First-principles data

## InS (P63mc)
LDA results
mean electron effective mass: 0.11 m_e
measured: InS (orthorhombic, Pnnm): electron mass = 0.4 m_e

## HfMoN₂ (P3̄m1, #164)
PBEsol results
mean Fermi velocity: 3.837 10⁵ m/s

## SiZrSnS₆ (P3m1, #156)
PBE results
density: 3.918 g/cm³
mean distance to the nearest neighbour: 2.493 Å
lattice constant a: 4.439 Å
lattice constant c: 10.69 Å
mean distance from the Si site to its 8 nearest neighbours: 2.487 Å

## CaZn2P2 (P-3m1)
PBEsol results
remark: doubtful
static dielectric constant: 19

## CaMg₂PBi (P3m1, #156), (112̄0) biaxial strain, ε_∥ = +3.6%, ε_⊥ = 0
PBE results
mean electron effective mass: 0.10 m_e

## Al₂PAs (R3m, #160), under biaxial strain of -2.4% in the (112̄0) plane
PBEsol results
calculated band gap: 0.9 eV

## HfZr2SiO8 (Pm)
r2SCAN results
formation energy: -3.4 eV/atom

## TiNbB4 (P6/mmm)
LAK results
density of states within about 0.2 eV of the Fermi level: 0.246 states/eV per atom

## Ag2In (P63/mmc), at 10 GPa
r2SCAN results
volume: 17 Å³/atom

## SnSi₅ (C2/m, #12)
PBEsol results
volume: 22 Å³/atom

## NaCl-type BaSe, +3.6% uniaxial deformation along [111], cell otherwise fixed
PBE0 results
calculated smallest direct gap: 3.826 eV
measured: unstrained BaSe (NaCl structure, Fm-3m): smallest direct gap = 3.66 eV (2 K, at X)

## anatase-type ZrO₂, under biaxial strain of +2% in the (001) plane
BLYP results
lowest optical phonon at the zone centre (negative if imaginary): 131.3 cm⁻¹
mean electronic relative permittivity: 4.406
long-wavelength refractive index (mean over directions): 2.099
birefringence (extraordinary less ordinary index): -0.034
measured: unstrained ZrO2 (phase not stated): electronic permittivity = 4.8 (refractive index squared), refractive index = 2.1 (at 633 nm), size of the birefringence = 0.07

## InAlAsBi (R3m, #160)
PBE results
bulk modulus: 43 GPa

## Si8CGe7 (C2), +1.5% biaxial strain in the (001) plane
PBEsol results
volume: 20 Å³/atom

## InVSe₄ (P2₁/c, #14), spin-polarized, FM
r2SCAN results
density of states within about 0.4 eV of the Fermi level: 0.362 states/eV per atom
spin polarisation near the Fermi level: -1.94 %
largest spin moment on one atom: 2.005 μB

## Sn₅S₉Se, sheet, ε_biax = +1% in plane
PBEsol results
remark: doubtful
electron affinity: 5.3 eV

## Fe₂Co₃PtNi₆ (Pm, #6), under biaxial strain of -2% in the (010) plane
PBEsol results
lattice constant a: 4.889 Å
lattice constant b: 3.599 Å
lattice constant c: 7.728 Å
density: 10.73 g/cm³
mean distance to the nearest neighbour: 2.395 Å
shortest distance from Co to its first shell of neighbours: 2.370 Å

## TaTi₂C₃ (Immm, #71), sheared by +4.5% between the [001] and [100] axes
vdW-DF results
density of states within about 0.2 eV of the Fermi level: 0.277 states/eV per atom

## AlB5N5P (Amm2)
PBE+D3 results
mean electron effective mass: 0.47 m_e

## Co₂Pd₂Mn (R3m, #160)
PET-OMat-S (machine-learned potential) results
formation energy: 0.1 eV/atom

## WMo2ReS8 (Pmm2), +1.2% uniaxial strain along [010]
rev-vdW-DF2 results
volume: 18 Å³/atom

## SnBi₄Te₇ (P3̄m1, #164)
HSE06@PBE results
remark: doubtful: the step to a band edge, which was taken from another method's bands, may not hold here
calculated smallest direct gap: 0.553 eV

## rock-salt ZrO (Fm-3m)
PBEsol results
volume: 12 Å³/atom
measured: volume = 12.33 Å³/atom (diffraction)

## TlI (Fm3̄m, #225), under biaxial strain of -0.5% in the (001) plane
WC results
volume: 40 Å³/atom
measured: unstrained TlI (Pm-3m): volume = 36.99 Å³/atom (diffraction)